{"formula": "SrAg4Sn", "sg": "F-43m, cubic", "xc": "DFT-r2SCAN", "volume [Å³/atom]": 21.5}
{"formula": "Ge3Si5", "sg": "Fmm2", "xc": "DFT-r2SCAN", "volume [Å³/atom]": 21.0}
{"formula": "MoCoB2", "sg": "Pnma", "xc": "DFT-r2SCAN", "volume [Å³/atom]": 9.1}
{"formula": "BTO (BaTiO3)", "sg": "Pm-3m, cubic", "case": "12 GPa", "xc": "DFT-r2SCAN", "volume [Å³/atom]": 12.1, "experiment": "BaTiO3 (Pm-3m) at ambient pressure: volume = 13.14 Å³/atom (298 K, diffraction)"}
{"formula": "magnesium metagermanate (MgGeO3)", "sg": "R3, rhombohedral", "xc": "DFT-PBEsol", "volume [Å³/atom]": 9.6, "experiment": "MgGeO3 (C2/c): volume = 10.88 Å³/atom (293 K, diffraction)"}
{"formula": "AuNi4", "sg": "Immm", "xc": "DFT-PBEsol", "volume [Å³/atom]": 11.8}
{"formula": "VSnGe", "sg": "P3112", "xc": "PET-OMat-S (machine-learned potential)", "volume [Å³/atom]": 17.3}
{"formula": "Nd2Co2Al", "sg": "Immm, orthorhombic", "case": "10 GPa", "xc": "DFT-PBEsol", "volume [Å³/atom]": 16.3}
{"formula": "Ba4PbBr10", "sg": "I4/m, tetragonal", "xc": "PET-OMat-S (machine-learned potential)", "volume [Å³/atom]": 38.4}
{"formula": "CaPAsO6", "sg": "P312, trigonal", "xc": "SevenNet-0 (machine-learned potential)", "volume [Å³/atom]": 11.1}
{"formula": "Ni7Au2", "sg": "P-31m", "xc": "MACE-MPA-0 (machine-learned potential)", "volume [Å³/atom]": 12.7}
{"formula": "La18Ir3CoNi2", "sg": "P-1, triclinic", "xc": "MACE-MPA-0 (machine-learned potential)", "volume [Å³/atom]": 34.1}